Simulation summary

monoclinic CdZn3Se2Te2 [Pm, monoclinic], 1 GPa by r2SCAN → volume per atom 26.5 Å³ per atom
trigonal InPO4 [P3121, trigonal] by PBEsol → volume per atom 14.0 Å³ per atom; vs measured: InPO4 (Cmcm): volume 11.75 Å³/atom (diffraction)